Cs3Cu2AuZr3N6 (C222) / DFT (PBE) (remark: doubtful: the gap is so narrow that the bands may be inverted) / harmonic average of the effective mass of holes over crystal directions 1.534 m₀
Mg3O2Se (P-3m1), (11-20)-oriented surface, film thickness 5.0 Å / DFT (PBE) / VBM depth below vacuum 4.33 eV
BAs (P3m1), sheet, 3 layers / rev-vdW-DF2 (remark: doubtful) / harmonic average of the effective mass of holes over crystal directions 0.146 m₀
GaAlO3 (R-3), (0001)-oriented surface, film thickness 8.8 Å / HSE06@PBE / E_vac − E_CBM 2.43 eV
cesium hexafluoronickelate(IV) (Fm-3m), (110)-oriented surface, film thickness 9.4 Å / DFT (PBEsol) / surface energy per unit area 0.17 J/m^2
KCl, (110) film, about 11 Å thick, with Rb for the outermost K / PBE0@PBE / calculated direct band gap 6.227 eV
CoCu2 (I4/mmm) / SevenNet-l3i5 (machine-learned potential) / elastic stiffness coefficient c44 88.49 GPa / Poisson's ratio ν_H in the Hill approximation 0.372 / aggregate compressional wave velocity V_P 5.390 km s⁻¹ / v_t (polycrystal) 2.432 km s⁻¹ / θ_D from elastic constants 360.6 K
bixbyite lanthanum oxide / DFT (PBEsol) / enthalpy of formation -3.52 eV per atom [experimental value: La2O3 (P-3m1): formation enthalpy = -1793 kJ/mol (298 K, combustion calorimetry)]
ordered W0.5Mo0.5Te2 (P-3m1), Cl_{Te} defect (site 1 of 4), 1 of 24 replaced / rev-vdW-DF2 (remark: doubtful) / total spin magnetic moment of the cell 0.375 μ_B / largest on-site spin moment 0.096 μ_B
ordered Hf0.5Ti0.5O2 (I-4m2), (100)-oriented surface, film thickness 5.8 Å / DFT (r2SCAN) / VBM depth below vacuum 6.91 eV
LaSi2TaO8 (I-4m2) / MACE-MPA-0+D3(BJ) (machine-learned potential) / enthalpy of formation -3.08 eV per atom
cesium tin(IV) iodide (Fm-3m), (111)-oriented surface, film thickness 6.7 Å / DFT (PBE) / calculated electronic band gap 0.52 eV
sodium tellurite (Pma2), (100)-oriented surface, film thickness 21.2 Å / DFT (PBE) / E_vac − E_CBM 1.59 eV
ordered WSe0.25S1.75 (R3m), ultrathin sheet, 2 ML / DFT (LDA) / calculated electronic band gap 1.27 eV
ordered W0.25Mo0.75SSe (P3m1), Cr_{Mo} defect (site 1 of 3), 1 of 9 replaced / PBE+D3(BJ) (remark: doubtful) / calculated maximum gap around the Fermi energy 0.509 eV / calculated HOMO-LUMO energy gap ΔE_HL 0.509 eV
ordered Ge0.25Si0.75 (Pmn21), (100)-oriented surface, 5.8 Å thick hydrogen-passivated film / GLLB-SC / calculated electronic band gap 2.31 eV
silicon, (111)-oriented surface, 15.7 Å thick hydrogen-passivated film / PBE0@PBE / calculated electronic band gap 2.15 eV [experimental value: bulk Si (diamond structure, Fd-3m): band gap = 1.12 eV]
CsRbSnBr6 (F-43m) / DFT (PBE) / calculated electronic band gap 1.38 eV
GaAlPAs (Cm) / GFN1-xTB (tight binding) / mean atomic volume 22.2 A^3/atom
Ta2NbCN2 (P1), neutral v_{Nb} defect, 36-atom cell, μ_i = μ_i(pure element) / SevenNet-l3i5 (machine-learned potential) / E_form 4.47 eV
aluminum nitride, C_{N} defect, x_C = 4.17% / DFT (r2SCAN) / total spin magnetic moment of the cell 1 μ_B / largest on-site spin moment 0.367 μ_B
SnSi2O6 (C2), N_{O} defect (site 2 of 3), 1 of 24 replaced / SevenNet-0 (machine-learned potential) / ΔE_sub 5.00 eV
quartz-type germanium dioxide, (0001)-oriented surface, film thickness 5.7 Å / SCAN / VBM depth below vacuum 8.46 eV
zirconium diselenide, ultrathin sheet / DFT (PBEsol) / E_vac − E_CBM 5.20 eV
YThNi4B4C2 (Cmmm) / DFT (r2SCAN) / average DOS within approximately ±0.4 eV of the Fermi level 0.459 states/eV per atom / ΔE_mix vs. I4/mmm ThNi2B2C and I4/mmm YNi2B2C 8.194 meV atom⁻¹
Ge3SSeTe (Cm), (010)-oriented surface, film thickness 4.0 Å / RPBE / E_vac − E_CBM 3.81 eV
palladium monosilicide, (100)-oriented film, ~11 Å thick, outermost Si replaced by Al / DFT (PBE) / average DOS within approximately ±0.2 eV of the Fermi level 0.468 states/eV per atom
Si3N4, (0001) film, about 7 Å thick, with As for the outermost N / DFT (LDA) / calculated direct band gap 1.210 eV
AlGaNP (R3m), neutral P vacancy, 28-atom cell / AM05 / largest on-site spin moment 0.322 μ_B
wurtzite GaP (P63mc), (11-20) surface, 3.8 Å film / HSE06@PBE / calculated electronic band gap 2.74 eV [experimental value: GaP (wurtzite, P63mc): band gap = 2.13 eV (nanostructure, 4 K)]
BaScO2I (C2/c), Te_{I} defect, 1 of 6 replaced / DFT (PBE) (remark: doubtful: it includes the strain energy of another functional's geometry) / ΔE_sub 2.19 eV
GeBi2Te4 (R-3m), ultrathin sheet, 1 monolayer / rev-vdW-DF2 / mean distance to the closest neighbouring atom 3.040 Å / distance between the outermost atomic planes 11.08 Å / lattice parameter along the a axis 4.336 Å